Computed values

compound  space group  case  theory  remark  result  experimental value
Ca2CuO2Cl2  No. 139  -  r2SCAN  -  theoretical band gap 0.00 eV  optical gap 2.04 eV (charge-transfer peak in steady-state reflectivity at room temperature)
In5GaP6(10-10) slab  No. 157  film thickness 18.7 Å  PBE  -  electron affinity (EA) 4.15 eV  -
Li  -  film with its surfaces parallel to the (0001) planes, around 10 angstroms thick, outermost lithium swapped out for scandium  PBEsol  -  mean nearest-neighbour distance 3.053 Å; thickness t measured between outermost atomic centres 7.779 Å; shortest interatomic distance between a substituted site and the remainder of the film 3.118 Å  -
ordered Sn0.5Ge0.5O2  No. 65  neutral vacant Sn site, supercell size: 24 atoms, reference: pure elements  AM05  doubtful: it includes the strain energy of another functional's geometry  defect formation energy 10.14 eV  -
L11 CoPt  No. 166  -  PBE  -  D(E) averaged from about 0.4 eV below to about 0.4 eV above E_F 1.113 states/eV per atom; spin polarization ratio near the Fermi energy -63.42 %; largest local magnetic moment (spin contribution) 1.894 μB  CoPt (CuAuI type, P4/mmm): ordered moment 1.6 μB (for Co, atomically ordered)
BiBr3  No. 162  Br-site Te, doped with 16.7% tellurium  PBE+D3(BJ)  -  cell spin magnetic moment 1 μB; largest local magnetic moment (spin contribution) 0.414 μB  -
TiWGe2Si2  No. 22  -  PBEsol  -  bulk modulus B_0 169 GPa  -
ThSiS  I4/mmm  Cl substituting for S, 1 in 10  SevenNet-l3i5 (machine-learned potential)  -  substitution energy 0.32 eV  -
In2AlPAs2  No. 8  -  PBE  -  hole effective mass m_h* harmonically averaged over directions 0.093 m_0; G_H 31.61 GPa; Young's modulus (Voigt–Reuss–Hill average) 80.27 GPa; polycrystalline Poisson's ratio ν (Hill average) 0.270; empirically estimated Vickers hardness 4.772 GPa  -
TiGaSb  Fdd2  (100) surface, 4.0 Å film  rev-vdW-DF2  -  D(E) averaged from about 0.2 eV below to about 0.2 eV above E_F 0.608 states/eV per atom  -
ordered NiGe0.25Si0.75  No. 25  -  LDA  doubtful: it includes the strain energy of another functional's geometry  ΔE_f -0.45 eV/atom  -
ordered Ga0.5Al0.5Te  No. 156  2D sheet, 2 monolayers  HSE06@PBE  doubtful  ionization energy 4.91 eV  -
ZrTi5N6  C2/m  (010) surface, 13.7 Å film  LDA  -  D(E) averaged from about 0.2 eV below to about 0.2 eV above E_F 0.426 states/eV per atom  -
o-HfO2  No. 29  -  LDA  -  theoretical smallest direct gap 4.598 eV  HfO2 (monoclinic, P21/c): smallest direct gap 5.61 eV (powder, 300 K, diffuse reflectance)
ordered Mg0.5Zn1.5Sn0.5Si0.5O4  No. 160  -  HSE06  -  theoretical band gap 3.48 eV  -
MoGeSi(100) slab  No. 107  film thickness 4.9 Å  PET-OMat-S (machine-learned potential)  -  specific surface energy 1.98 J m⁻²  -
ordered ScAl0.5Ga0.5O3  No. 146  -  PBEsol  -  enthalpy of mixing ΔH_mix from the R3 end members Sc3GaO6 and Al3GaO6 16.24 meV/atom  -
CuSn4(110) slab  No. 68  film thickness 11.1 Å  PBEsol  -  D(E) averaged from about 0.2 eV below to about 0.2 eV above E_F 0.466 states/eV per atom  -
In5NAs4  Cm  neutral In interstitial, 30-atom cell  PBE  -  D(E) averaged from about 0.4 eV below to about 0.4 eV above E_F 0.119 states/eV per atom  -
ZrPtGe2  No. 51  -  MACE-MPA-0 (machine-learned potential)  -  ΔE_f -0.61 eV/atom  -
Ca2ZnP2  I4/mmm  Na substituting for Ca, 1 in 10  mBJ  doubtful  cell spin magnetic moment 0.341 μB; largest local magnetic moment (spin contribution) 0.038 μB  -
ScInGaN3(11-20) slab  No. 156  film thickness 6.3 Å  PBEsol  -  electron affinity (EA) 4.54 eV  -
cubic Ti2C  -  neutral Ti self-interstitial, 24-atom simulation cell  PBE  -  D(E) averaged from about 0.4 eV below to about 0.4 eV above E_F 0.628 states/eV per atom  -
HfGeO4  No. 88  neutral vacant Ge site, 24-atom simulation cell  HSE06@PBE  -  theoretical largest energy gap near the Fermi level 3.421 eV; theoretical E_LUMO − E_HOMO 2.041 eV; cell spin magnetic moment 4 μB; largest local magnetic moment (spin contribution) 0.430 μB  -
tetragonal LaC2  I4/mmm  (001) surface, 16.3 Å film  r2SCAN  -  D(E) averaged from about 0.2 eV below to about 0.2 eV above E_F 0.370 states/eV per atom  -
delta′-NbN(11-20) slab  No. 194  film thickness 7.5 Å  PBE  -  D(E) averaged from about 0.2 eV below to about 0.2 eV above E_F 0.515 states/eV per atom  -
Al2HfMoO8  No. 8  -  PET-OMat-S+D3(BJ) (machine-learned potential)  -  highest Γ-point phonon frequency of the simulation cell 963.9 cm^-1  -
SnSb2Se2Te2  R3m  sheet, 2 layers  vdW-DF-cx  doubtful  WF 4.17 eV  -
hcp Au  No. 194  substitutional Pt, 1 out of 36  vdW-DF-cx  doubtful: it includes the strain energy of another functional's geometry  substitution energy 0.07 eV  -
villiaumite (NaF)  -  -  r2SCAN  -  cell volume per atom 11.9 A^3/atom  volume 12.44 Å³/atom (303 K, diffraction)
TiRu2NbO8  No. 35  neutral Nb antisite on the Ru site (site 1 of 2), 24-atom simulation cell  PBEsol  -  mean radial displacement of the defect's first coordination shell (positive outward) 0.021 Å; maximum host-atom displacement 0.239 Å  -
WS2  No. 194  2D sheet, 4 monolayers  LDA (VWN)  -  theoretical band gap 0.97 eV  WS2 (2H monolayer, P63/mmc): optical gap 2.02 eV (monolayer, film, 80 K, photoluminescence)